Computed values

formula, space group, system, method, remark, result, lab value
intermetallic BaSr4Mg, "P4/mmm, no. 123", -, HSE03, -, electronic density of states near the Fermi level (within about 0.4 eV) 1.142 states/eV per atom, -
ordered Ge0.25Si0.75, "P-6m2, no. 187", -, GFN1-xTB (tight binding), without LO-TO splitting, highest Γ-point phonon frequency 441 cm^-1, "Ge0.25Si0.75 (diamond-type random alloy, Fd-3m): highest zone-centre phonon = 502 cm⁻¹ (film, 300 K, Raman scattering)"
KScSe2 (potassium scandium selenide), "R-3m, no. 166", -, DFT-r2SCAN, -, εs 14, -
SrMg2F6, P-31m, -, PET-MAD-S 1.6+D3(BJ) (machine-learned potential), -, V/N 13 Å3/atom, -
NaCdP (sodium cadmium phosphide), "P6_3/mmc, no. 194", -, DFT-HSE06, -, calculated minimum direct energy gap 1.038 eV, -
NaBiW2O8, I-4, -, DFT-r2SCAN, -, lowest optical phonon frequency at Γ (imaginary shown as negative) 63.25 cm^-1; one-third of the trace of the high-frequency dielectric tensor 4.460; n∞ (orientational average) 2.112; optical birefringence (extraordinary minus ordinary) -0.061, -
intermetallic Mg3Pt2In, "P4/mmm, no. 123", -, DFT-HSE06, -, enthalpy of formation -0.7 eV/atom, -
RbBrF2, "P6_3/mmc, no. 194", +1% isotropic strain within the (0001) plane, DFT-r2SCAN, -, V/N 27 Å3/atom, -